Within GFN1-xTB (tight binding), NbSi$_4$C$_5$ in Imm2, no. 44 is found to have a D(E) averaged from about 0.2 eV below to about 0.2 eV above E$_F$ of 0.629 states/eV per atom.

CoIr in C2/m, no. 12 was studied in DFT-PBE, where its D(E) averaged from about 0.2 eV below to about 0.2 eV above E$_F$ equals 1.267 states/eV per atom, its Fermi-surface average of v$_F$ equals 3.012 10⁵ m/s, its spin polarization P close to the Fermi level equals 1.15 % and its largest atomic spin magnetic moment equals 1.480 μB.

ReW$_3$ in Pm-3n, no. 223 was studied in DFT-r2SCAN, where its D(E) averaged from about 0.2 eV below to about 0.2 eV above E$_F$ equals 0.831 states/eV per atom.

Within WC, MnIrO$_4$ in Cmmm, no. 65 (remark: not the ground state) is found to have a D(E) averaged from about 0.2 eV below to about 0.2 eV above E$_F$ of 0.516 states/eV per atom, a spin polarization P close to the Fermi level of 27.11 % and a largest atomic spin magnetic moment of 2.196 μB.

Within DFT (LDA), Mo$_5$W in P4/mmm, no. 123 (remark: doubtful) is found to have a D(E) averaged from about 0.2 eV below to about 0.2 eV above E$_F$ of 0.561 states/eV per atom.

Within RPBE, SnSi in Pmma is found to have a D(E) averaged from about 0.2 eV below to about 0.2 eV above E$_F$ of 0.118 states/eV per atom.

ThSi in P6$_3$/mmc, no. 194 (ε = +3% along [0001], all other strain components zero) was studied in DFT-r2SCAN, where its D(E) averaged from about 0.2 eV below to about 0.2 eV above E$_F$ equals 0.164 states/eV per atom, its Fermi-surface average of v$_F$ equals 3.366 10⁵ m/s, its ΔE vs. the undeformed cell equals 16.52 meV atom⁻¹ and its tension-positive uniaxial stress equals 4.961 GPa.

Within DFT-PBEsol, IrNb in P4/mmm, no. 123 is found to have a D(E) averaged from about 0.2 eV below to about 0.2 eV above E$_F$ of 0.826 states/eV per atom, a Fermi-surface average of v$_F$ of 6.066 10⁵ m/s, a direction-averaged Drude plasma frequency of 7.685 eV, a ħω_p,ab of 7.734 eV, a bare c-axis plasma frequency ω$_p$,c of 7.586 eV and a bulk resistivity × MFP, directional mean of 5.922 10⁻¹⁶ Ω m².

Within DFT (LDA), AgInTe$_2$ in P-42$_1$m, no. 113 (remark: doubtful) is found to have a D(E) averaged from about 0.2 eV below to about 0.2 eV above E$_F$ of 0.287 states/eV per atom.

A sheet of TiZrSe$_2$Te$_2$ was studied in DFT (LDA) (remark: doubtful), where its D(E) averaged from about 0.2 eV below to about 0.2 eV above E$_F$ equals 0.292 states/eV per atom.

β-FeB (ferromagnetic (010) sheets with alternating magnetization) was studied in DFT-r2SCAN, where its D(E) averaged from about 0.2 eV below to about 0.2 eV above E$_F$ equals 0.406 states/eV per atom and its largest atomic spin magnetic moment equals 1.761 μB. In the lab, FeB (Pnma) shows an ordered moment of 1.1 μB (for Fe, 4 K, magnetisation).

Nb$_2$TaC$_3$ in Immm, no. 71 was studied in DFT-PBEsol, where its D(E) averaged from about 0.2 eV below to about 0.2 eV above E$_F$ equals 0.329 states/eV per atom.

CoPdMn in I4mm was studied in DFT-PBE (remark: not the ground state), where its D(E) averaged from about 0.2 eV below to about 0.2 eV above E$_F$ equals 1.144 states/eV per atom, its Fermi-surface average of v$_F$ equals 2.265 10⁵ m/s, its spin polarization P close to the Fermi level equals -64.11 % and its largest atomic spin magnetic moment equals 3.513 μB.

Within DFT-PBEsol, TaTiSr$_2$O$_6$ in P4/mmm, no. 123 is found to have a D(E) averaged from about 0.2 eV below to about 0.2 eV above E$_F$ of 0.200 states/eV per atom.

Within DFT-r2SCAN, NbTi$_9$ in P-6m2, no. 187 (uniaxially strained by -3% along [0001]) is found to have a D(E) averaged from about 0.2 eV below to about 0.2 eV above E$_F$ of 1.096 states/eV per atom, a ΔE vs. the undeformed cell of 9.163 meV atom⁻¹ and a tension-positive uniaxial stress of -4.980 GPa.

Within DFT (LDA), Sn2FeNbO6 in P4/mmm is found to have a D(E) averaged from about 0.2 eV below to about 0.2 eV above E$_F$ of 0.339 states/eV per atom, a spin polarization P close to the Fermi level of -54.91 % and a largest atomic spin magnetic moment of 2.392 μB.

A15 Nb3Sn in Pm-3n (at 3 GPa) was studied in DFT-PBEsol, where its D(E) averaged from about 0.2 eV below to about 0.2 eV above E$_F$ equals 1.428 states/eV per atom.

Within r2SCAN+rVV10, PtLa$_2$SiO$_6$ in R-3, no. 148 is found to have a D(E) averaged from about 0.2 eV below to about 0.2 eV above E$_F$ of 0.756 states/eV per atom.

YNi2B2C in I4/mmm (+1% biaxial strain in the (001) plane) was studied in DFT-r2SCAN, where its D(E) averaged from about 0.2 eV below to about 0.2 eV above E$_F$ equals 0.457 states/eV per atom.

Within DFT-r2SCAN, ordered W$_{0.5}$Mo$_{0.5}$N in Pmm2, no. 25 (ε$_{biax}$ = -2% in the (100) plane) is found to have a D(E) averaged from about 0.2 eV below to about 0.2 eV above E$_F$ of 0.498 states/eV per atom, a ΔE vs. the undeformed cell of 20.32 meV atom⁻¹ and a direction-averaged in-plane stress σ$_{ip}$ (positive for tension) of -16.39 GPa.

Ga$_2$Li$_2$Se$_3$Te in P3m1, no. 156 was studied in PBE+D3 (remark: doubtful), where its D(E) averaged from about 0.2 eV below to about 0.2 eV above E$_F$ equals 0.212 states/eV per atom.

Pd$_2$Co$_2$Fe$_3$ in R3m, no. 160 was studied in DFT (LDA) (remark: doubtful), where its D(E) averaged from about 0.2 eV below to about 0.2 eV above E$_F$ equals 1.463 states/eV per atom and its spin polarization P close to the Fermi level equals -19.15 %.

Mo$_3$WNbTa$_3$ in Cmm2, no. 35 (ε$_{biax}$ = +1% in the (001) plane) was studied in DFT-PBE, where its D(E) averaged from about 0.2 eV below to about 0.2 eV above E$_F$ equals 0.717 states/eV per atom, its ΔE vs. the undeformed cell equals 2.957 meV atom⁻¹ and its direction-averaged in-plane stress σ$_{ip}$ (positive for tension) equals 3.121 GPa.

Within revTPSS, Pt (pressurized to 6 GPa) is found to have a D(E) averaged from about 0.2 eV below to about 0.2 eV above E$_F$ of 1.700 states/eV per atom, a Fermi-surface average of v$_F$ of 4.490 10⁵ m/s, a direction-averaged Drude plasma frequency of 9.062 eV and a bulk resistivity × MFP, directional mean of 3.463 10⁻¹⁶ Ω m². Experimentally, Pt (fcc, Fm-3m) at ambient pressure has a plasma energy of 5.15 eV (optical).

VZrN$_2$ in P-3m1, no. 164 was studied in DFT-PBEsol, where its D(E) averaged from about 0.2 eV below to about 0.2 eV above E$_F$ equals 0.702 states/eV per atom, its Fermi-surface average of v$_F$ equals 3.143 10⁵ m/s, its spin polarization P close to the Fermi level equals 4.98 %, its G$_{VRH}$ equals 165.5 GPa, its aggregate Young's modulus Y (VRH) equals 411.5 GPa and its elastic constant C$_{11}$ equals 435.6 GPa.

Within DFT-PBEsol, PdCo3 in Cmmm is found to have a D(E) averaged from about 0.2 eV below to about 0.2 eV above E$_F$ of 1.179 states/eV per atom, a Fermi-surface average of v$_F$ of 2.859 10⁵ m/s, a spin polarization P close to the Fermi level of -75.89 %, a largest atomic spin magnetic moment of 1.736 μB, a direction-averaged Drude plasma frequency of 6.631 eV and a bulk resistivity × MFP, directional mean of 5.645 10⁻¹⁶ Ω m².

Within DFT-PBEsol, SnRu$_3$YSi in P-6m2, no. 187 (ε$_{biax}$ = +3.6% in the (0001) plane) (remark: doubtful) is found to have a D(E) averaged from about 0.2 eV below to about 0.2 eV above E$_F$ of 1.093 states/eV per atom.

NbRuO$_4$ in Cmmm, no. 65 (uniaxially strained by +1.6% along [100]) was studied in rSCAN, where its D(E) averaged from about 0.2 eV below to about 0.2 eV above E$_F$ equals 0.378 states/eV per atom, its spin polarization P close to the Fermi level equals -68.48 % and its largest atomic spin magnetic moment equals 1.023 μB.

Within rev-vdW-DF2, WNb$_4$Si$_5$ in R-3m, no. 166 is found to have a D(E) averaged from about 0.2 eV below to about 0.2 eV above E$_F$ of 0.642 states/eV per atom.

Within DFT-PBE, ZnCoTe$_2$ in P3m1, no. 156 (remark: doubtful) is found to have a D(E) averaged from about 0.2 eV below to about 0.2 eV above E$_F$ of 0.562 states/eV per atom and a spin polarization P close to the Fermi level of -20.15 %.

Within DFT-PBE, NiRuZrSi$_2$ in I-4m2, no. 119 is found to have a D(E) averaged from about 0.2 eV below to about 0.2 eV above E$_F$ of 0.495 states/eV per atom, a G$_{VRH}$ of 92.10 GPa, an aggregate Young's modulus Y (VRH) of 236.5 GPa, an elastic constant C$_{11}$ of 279.2 GPa, an elastic constant C$_{12}$ of 133.7 GPa and an elastic constant C$_{13}$ of 125.9 GPa.

Within DFT (LDA), cubic TiH$_2$ is found to have a D(E) averaged from about 0.2 eV below to about 0.2 eV above E$_F$ of 0.588 states/eV per atom and a Fermi-surface average of v$_F$ of 1.895 10⁵ m/s.